Calculated properties

tetragonal BiPd₂La₂ (space group P4/mbm, no. 127) | GGA-PBEsol | lowest optical phonon frequency at Γ (imaginary shown as negative): 51.67 cm^-1
CuAu-ordered InAgSe₂ (space group P4̄m2, no. 115), (110) plane strained biaxially by +3%, remaining dimensions unchanged | DFT-LDA | lowest optical phonon frequency at Γ (imaginary shown as negative): 42.51 cm^-1
AlB3N3As (space group P3m1) | GFN1-xTB (tight binding) | lowest optical phonon frequency at Γ (imaginary shown as negative): -43.67 cm^-1
tetragonal Al₃InSc₃N₇ (space group I4mm, no. 107) | GGA-PBEsol | lowest optical phonon frequency at Γ (imaginary shown as negative): 75.50 cm^-1
trigonal Sn₂CaSb₂ (space group P3̄m1, no. 164) | GGA-PBE | lowest optical phonon frequency at Γ (imaginary shown as negative): 35.49 cm^-1
trigonal ScInN₂ (space group P3m1, no. 156) | r²SCAN | lowest optical phonon frequency at Γ (imaginary shown as negative): 80.03 cm^-1 | mean high-frequency relative permittivity: 6.532
GeSe, sheet | MACE-MPA-0 (machine-learned potential) (remark: doubtful: it relaxed to a cell whose proportions differ from the given one's by over 8%) | lowest optical phonon frequency at Γ (imaginary shown as negative): 68.31 cm^-1
4H-SiC (space group P6₃mc, no. 186), ε_biax = +1% in the (112̄0) plane | GGA-PBEsol | lowest optical phonon frequency at Γ (imaginary shown as negative): 187.5 cm^-1 | mean high-frequency relative permittivity: 7.259 [measured: unstrained SiC (4H, P63mc): electronic permittivity = 6.56 (in the basal plane)]
Bi2SbTe3 (space group P3m1) | DFT-LDA | lowest optical phonon frequency at Γ (imaginary shown as negative): 20.44 cm^-1
layered CoLiO₂ (space group R3̄m, no. 166) | DFT-LDA | lowest optical phonon frequency at Γ (imaginary shown as negative): 259.9 cm^-1
trigonal BiSbCl₃I₃ (space group P3, no. 143) | PBE+D3(BJ) | lowest optical phonon frequency at Γ (imaginary shown as negative): 39.44 cm^-1 | mean high-frequency relative permittivity: 5.547 | n_avg (long-wavelength limit, mean over directions): 2.355 | optical anisotropy Δn (n_e − n_o): -0.426
cubic CdPdLi₂ (space group Fm3̄m, no. 225) | DFT-LDA | lowest optical phonon frequency at Γ (imaginary shown as negative): 104.1 cm^-1
InGaN2 (space group P-4m2), -3% biaxial strain in the (001) plane | GGA-PBE | lowest optical phonon frequency at Γ (imaginary shown as negative): 137.5 cm^-1
Ir2PtNiGe4 (space group Pm) | SevenNet-0 (machine-learned potential) | lowest optical phonon frequency at Γ (imaginary shown as negative): 44.99 cm^-1
B2NAs (space group P-6m2) | rev-vdW-DF2 | lowest optical phonon frequency at Γ (imaginary shown as negative): -274.5 cm^-1
wurtzite GaN, [11̄00] axis strained uniaxially by +1% | Stillinger-Weber (force field) | lowest optical phonon frequency at Γ (imaginary shown as negative): 171.2 cm^-1
cubic TcO₃ (space group Pm3̄m, no. 221) | PET-MAD-S 1.6 (machine-learned potential) | lowest optical phonon frequency at Γ (imaginary shown as negative): 278.4 cm^-1
hexagonal WSi (space group P6̄m2, no. 187) | GGA-PBEsol | lowest optical phonon frequency at Γ (imaginary shown as negative): 330.3 cm^-1
rhombohedral GaIn₃SbP₃ (space group R3m, no. 160), ε_biax = -0.5% in the (0001) plane | PET-OMAD-S (machine-learned potential) | lowest optical phonon frequency at Γ (imaginary shown as negative): 50.27 cm^-1
antifluorite Rb₂Te | PBE+D2 | lowest optical phonon frequency at Γ (imaginary shown as negative): 80.77 cm^-1 | mean high-frequency relative permittivity: 3.475 | n_avg (long-wavelength limit, mean over directions): 1.864 | optical anisotropy Δn (n_e − n_o): 0.000
hexagonal Zn₂PBr (space group P6̄m2, no. 187) | SevenNet-0 (machine-learned potential) | lowest optical phonon frequency at Γ (imaginary shown as negative): -126.8 cm^-1
hcp Cd (space group P6₃/mmc, no. 194), ε_biax = -2% in the (0001) plane | AM05 | lowest optical phonon frequency at Γ (imaginary shown as negative): 51.89 cm^-1
tetragonal Ga₂YLaS₆ (space group P4/mmm, no. 123) | SevenNet-l3i5 (machine-learned potential) | lowest optical phonon frequency at Γ (imaginary shown as negative): -163.9 cm^-1
GeSi3 (space group R3m) | r²SCAN | lowest optical phonon frequency at Γ (imaginary shown as negative): 101.2 cm^-1
orthorhombic AlInPAs (space group Pmm2, no. 25) | GGA-PBEsol | lowest optical phonon frequency at Γ (imaginary shown as negative): 76.16 cm^-1
SnSSe, sheet | GGA-PBE | lowest optical phonon frequency at Γ (imaginary shown as negative): 129.2 cm^-1
wurtzite CdTe, at a pressure of 1.5 GPa | Stillinger-Weber (force field) | lowest optical phonon frequency at Γ (imaginary shown as negative): 53.74 cm^-1
hexagonal BiSnCu₂ (space group P6̄m2, no. 187) | GGA-PBE | lowest optical phonon frequency at Γ (imaginary shown as negative): 77.83 cm^-1
rhombohedral AlInP₂ (space group R3m, no. 160), constrained to the GaAlP₂ lattice | GGA-PBEsol | lowest optical phonon frequency at Γ (imaginary shown as negative): 47.61 cm^-1 | mean high-frequency relative permittivity: 9.123 | n_avg (long-wavelength limit, mean over directions): 3.020 | optical anisotropy Δn (n_e − n_o): 0.047 [measured: AlInP2 (alloy, F-43m): refractive index = 2.9251 (film, at 1735.21 nm, spectroscopic ellipsometry at 1.735 µm)]
tetragonal AlInSb₂ (space group I4̄2d, no. 122), ε_biax = +2% in the (001) plane | GGA-PBEsol | lowest optical phonon frequency at Γ (imaginary shown as negative): 45.79 cm^-1
CoCdCr4O8 (space group F-43m) | PET-OMat-S (machine-learned potential) (remark: not the ground state) | lowest optical phonon frequency at Γ (imaginary shown as negative): 144.1 cm^-1
CuPt-ordered In₂SbAs | GGA-PBE | lowest optical phonon frequency at Γ (imaginary shown as negative): 36.34 cm^-1